Calculated properties

Formula, Space group, System, Theory, Remark, Result, experiment
Sc2AsS, #166, "(11-20) surface plane, film 5.6 angstroms in thickness", r2SCAN+D3(BJ)-ATM, -, WF 3.60 eV, -
Ti5TaSb2, #115, -, r²SCAN, -, mean atomic volume 17.8 Å^3/atom, -
Li2InGaSe4, #82, "Pb_Ga, site fraction 1/5", LDA, doubtful: it includes the strain energy of another functional's geometry, substitution energy 1.63 eV, -
Ga4AlP2As3, #44, "Ge_As (site 2 of 3), site fraction 1/15", PBEsol, doubtful, substitution energy 1.50 eV, -
CdHg4Se2Te3, #119, "(100) surface plane, film 4.5 angstroms in thickness", AM05, -, surface energy per unit area 0.20 J m⁻², -
TiWO4, #30, -, vdW-DF-cx, doubtful: it includes the strain energy of another functional's geometry, "E_mix (ref. WO2 and TiO2, both Pbcn) 98.52 meV atom⁻¹", -
Hf2Si, #140, "Ag_Hf, site fraction 1/16", HSE06, -, N(E) within ~0.4 eV of EF 0.430 states/eV per atom, -
Nb2TiMoC4, #119, "neutral Nb_Ti, 32 atoms/cell", HSE06, -, N(E) within ~0.4 eV of EF 0.320 states/eV per atom, -
Ca6VO8, #225, -, HSE06, -, largest local magnetic moment (spin contribution) 0.875 μB, -
Co2NiPd, #25, -, PBEsol, -, mean atomic volume 11.6 Å^3/atom, -
Ta5Mo3, #123, -, MACE-MPA-0 (machine-learned potential), -, C44 50.36 GPa; ν (Hill average) 0.369; polycrystalline longitudinal elastic wave velocity vl 4.906 km/s; transverse acoustic velocity vT in polycrystalline form 2.232 km/s; ΘD (elastic) 290.4 K, -
ceria (CeO2), -, "(111) surface plane, film 12.5 angstroms in thickness", r2SCAN+SOC, -, valence band maximum below the vacuum level 6.55 eV, "CeO2 (Fm-3m): ionisation energy 7.55 eV (film, (111) face, photoelectron spectroscopy)"
Ti7Mn2, #12, "(001) surface plane, film 17.9 angstroms in thickness", LDA, -, WF 3.53 eV, -
spinel MnO2, -, "(001) surface plane, film 6.0 angstroms in thickness", r2SCAN+rVV10, not the ground state, largest local magnetic moment (spin contribution) 2.675 μB, -
Ga4N2PAs, #8, "(010) surface plane, film 5.3 angstroms in thickness", HSE06, doubtful: it includes the strain energy of another functional's geometry, surface energy per unit area 0.45 J m⁻², -
Fe3Pt4Ni2, #12, -, PBEsol, -, formation enthalpy -0.16 eV per atom, -
WMoSe2Te2, #164, "vanadium-for-W substitution, site fraction 1/6", mBEEF, doubtful: it includes the strain energy of another functional's geometry, substitution energy -0.51 eV, -
Ir5Rh4, #139, "(100) surface plane, film 16.1 angstroms in thickness", PBEsol, -, WF 4.84 eV, -
La2Zr2O5Te2, #139, -, HISS, -, electron effective mass 0.74 m_0, -
YScCSe, #160, "(11-20) surface plane, film 3.6 angstroms in thickness", HSE06, -, surface energy per unit area 1.06 J m⁻², -
Ca2Pt3PdZn4, P-4m2, "Au substituting for Zn (site 2 of 3), 1 in 16", SCAN+rVV10, -, N(E) within ~0.4 eV of EF 0.293 states/eV per atom, -
Ti4Ru5Ga, P4/mmm, -, PBEsol, -, bulk modulus 232 GPa, -
BaSrTiSnO6, F-43m, -, PBEsol, -, mean atomic volume 13.0 Å^3/atom, -
L12 MnNi3, Pm-3m, "Sn substituting for Ni, 1 in 24", GAM, -, N(E) within ~0.4 eV of EF 0.895 states/eV per atom; electron spin polarization in an energy window around EF -40.74 %; largest local magnetic moment (spin contribution) 3.613 μB, -
GaAl2BAs4, #160, "Si_Ga, site fraction 1/4", mBEEF, -, calculated max. energy gap near EF 0.846 eV; calculated energy gap between occupied and unoccupied states 0.000 eV, -
Ca2CrTaO6, C2/m, "Pb substituting for Cr, 1 in 4", PBEsol+DMFT, not the ground state, maximum dynamically screened moment of a d shell in the paramagnetic state 2.923 μB; maximum short-time (τ = 0) d-shell moment 3.062 μB, -
NaZn2InS4, #8, -, PBEsol, -, mean atomic volume 22.2 Å^3/atom, -
CsCl-type LuCd, -, "(110) surface plane, film 12.8 angstroms in thickness", HSE06, doubtful: it includes the strain energy of another functional's geometry, surface energy per unit area 1.12 J m⁻², -
InGaAs2, #25, -, r²SCAN, -, cell parameter a 4.156 Å; lattice parameter b 12.55 Å; unit cell dimension c 5.867 Å, -
PtSn2V2Se10, #8, "2D slab, layer count 1", LDA, not the ground state; doubtful, WF 5.58 eV, -
BaTiNiAs2, #119, "(100) surface plane, film 12.0 angstroms in thickness", r²SCAN, -, calculated VBM–CBM gap 0.00 eV, -
Cd2InSbO6, R3, "Al substituting for Cd (3-fold site), 1 in 6", r²SCAN, -, "cell parameter a 5.479 Å; unit cell dimension c 14.44 Å; doped-site bond distance d_avg, averaged over the 3 nearest neighbours 1.957 Å; relative variation of the volume per atom -0.598 %", -